Na3Li3Sc2F12 (Ia-3d): calculated and measured properties

### Volume
| source | value | notes |
|---|---|---|
| r2SCAN | 12.16 Å³/atom | calculated |
| expt. | 12.52 Å³/atom | diffraction |